LaGaSc2O6 (#146) | PBE | a: 5.478 angstrom | length of lattice vector c: 14.23 angstrom
InAlO3(10-10) slab (#194), t_film = 5.6 Å | HSE06@PBE | computed E_gap: 3.18 eV
rutile tin dioxide(100) slab (#136), t_film = 11.9 Å | PBEsol | ionization potential (IP): 8.07 eV; vs observed: SnO2 (P42/mnm): ionisation energy = 8.6 eV
SnSi3O8 (#65), neutral missing Si atom (site 1 of 2), 24-atom supercell | SCAN | M_tot per cell: 3.999 μ_B | largest single-site spin moment (m_max): 0.402 μ_B
K2Pb2Si2O7 (#147), P replacing O (2-fold site), on 1 of 14 sublattice sites | WC (remark: doubtful) | M_tot per cell: 0.500 μ_B | largest single-site spin moment (m_max): 0.160 μ_B
Ga2SeS, neutral Se on the Ga site (next to 1 Ga, 1 S and 2 Se) in a sheet, 36-atom supercell | HSE06@PBE (remark: doubtful) | ionization potential (IP): 6.00 eV
Mg4GeSiO8 (#156) | PBE | a: 6.045 angstrom | length of lattice vector c: 4.909 angstrom
clinopyroxene magnesium metagermanate(001) slab, t_film = 10.3 Å | PBEsol | ionization potential (IP): 6.67 eV
ilmenite-type magnesium metastannate | SevenNet-0+D3(BJ) (machine-learned potential) | formation energy from the elements: -2.23 eV per atom
HfVSe4 (#12), 2D sheet, layer count 1 | rSCAN | work function φ: 5.75 eV
TaNbCS (#44) | PBEsol | average volume per atom: 13.2 Å3/atom
Heusler MnNi2Sn(110) slab, t_film = 6.3 Å | PBE | magnetization M: 1.13 Bohr magnetons per atom
SD-Li2PNO2, Si replacing P, on 1 of 6 sublattice sites | r2SCAN | M_tot per cell: 1 μ_B | largest single-site spin moment (m_max): 0.438 μ_B
half-Heusler LiMgP | HSE06@PBE | computed maximum gap around the Fermi energy: 2.207 eV | computed gap between the highest occupied and lowest unoccupied levels: 2.207 eV; vs observed: band gap = 2.3 eV (cubic MgAgAs type (C1b, half-Heusler), powder, 300 K, UV-Vis diffuse reflectance)
N-melilite La2Si3N4O3(100) slab, t_film = 3.9 Å | r2SCAN | ionization potential (IP): 4.66 eV
SrHg (#221), Ga replacing Hg, on 1 of 16 sublattice sites | r2SCAN | substitution energy: 0.33 eV